{"formula": "Ni4Sc3P4", "sg": "C2/m", "case": "neutral vacancy on the phosphorus sublattice (9-fold site), 33-site supercell", "xc": "HSE", "density of states within about 0.4 eV of the Fermi energy [states/eV per atom]": 0.289}
{"formula": "(010)-oriented SbAlTe3 surface", "sg": "P21/m", "case": "film thickness 8.1 Å", "xc": "EV93", "E_vac − E_CBM [eV]": 3.60}
{"formula": "InAlCu2S4", "sg": "C2", "xc": "r²SCAN", "median photon energy of the optical transitions [eV]": 5.744}
{"formula": "GaTi2C", "sg": "R-3m", "case": "neutral titanium-on-gallium antisite, 28-atom simulation cell, with respect to the elemental phases", "xc": "GGA-PBEsol", "defect formation enthalpy ΔH_f [eV]": 1.58}
{"formula": "CuSn2", "sg": "Fm-3m", "case": "(311) surface, 9.6 Å film", "xc": "r²SCAN", "γ_surf [J m⁻²]": 0.56}
{"formula": "SnMn3C", "sg": "Pm-3m", "xc": "GGA-PBEsol", "unit-cell edge length a [angstrom]": 3.840, "measured": "a = 3.997 Å (cubic antiperovskite, 300 K, powder XRD)"}
{"formula": "Al3MnY3Si2", "sg": "P-62m", "xc": "HSE", "remark": "not the ground state", "total magnetic moment per atom [Bohr magnetons per atom]": 0.35}
{"formula": "Sb2OSSe", "sg": "C2/m", "xc": "B1WC", "calculated largest energy gap near the Fermi level [eV]": 1.657, "calculated HOMO-LUMO energy gap ΔE_HL [eV]": 1.657}
{"formula": "Mo2Sb3", "sg": "C2/m", "case": "cadmium-for-antimony substitution (site 3 of 3), 1 out of 18", "xc": "GGA-PBEsol", "substitution energy E_sub [eV]": 0.99}
{"formula": "Al8Co2Rh4PtRu", "sg": "P2/m", "xc": "GGA-PBEsol", "remark": "doubtful: a label or description may not fit the structure that was computed", "mixing enthalpy with respect to R-3m RuRh2CoAl4 and R-3m PtRh2CoAl4 [meV per atom]": -6.893}
{"formula": "Ga2In3Sc3N8", "sg": "P2/m", "xc": "HSE", "calculated largest energy gap near the Fermi level [eV]": 2.404, "calculated HOMO-LUMO energy gap ΔE_HL [eV]": 2.404}
{"formula": "dicalcium germanate", "sg": "Fddd", "case": "aluminum-for-germanium substitution, 1 out of 6", "xc": "GGA-PBEsol", "net spin magnetic moment per cell [Bohr magnetons]": 1, "maximum spin magnetic moment on a single atom [Bohr magnetons]": 0.155}